Ag1 Rh1 S2 in R3̄m by PBEsol -> harmonic average of the effective mass of holes over crystal directions 0.878 m0, Hill-averaged shear modulus GH 25.42 GPa, VRH-averaged elastic modulus E 70.50 GPa, elastic stiffness c11 136.6 GPa, elastic stiffness c12 61.61 GPa
Hg1 Se1 Te4 Zn4 in R3m by PET-OMAD-S+D3(BJ) (machine-learned potential) (remark: without LO-TO splitting) -> maximum zone-center phonon frequency (no LO-TO splitting) 227 cm-1
sperrylite (platinum diarsenide) by HSE06 -> average volume per atom 17.8 Å³ per atom; vs lab value: volume = 17.70 Å³/atom (diffraction)
C4 Si3 Ti1 in Pmm2 by SevenNet-l3i5 (machine-learned potential) -> average volume per atom 11.0 Å³ per atom
silver cyanide in R3m by HSE06+D3 -> average volume per atom 20.2 Å³ per atom
F6 Fr1 Pt1 in R3̄m, under biaxial strain of +2% in the (0001) plane by PBEsol (remark: without LO-TO splitting) -> maximum zone-center phonon frequency (no LO-TO splitting) 622 cm-1
MgMnAu3Sn in R3m by r2SCAN (remark: not the ground state) -> average volume per atom 19.5 Å³ per atom
Ga1 Si1 Ti6 in P6̄m2 by PBEsol -> elastic stiffness c33 260.1 GPa, elastic stiffness c44 64.33 GPa, Poisson's ratio (Voigt–Reuss–Hill average) 0.401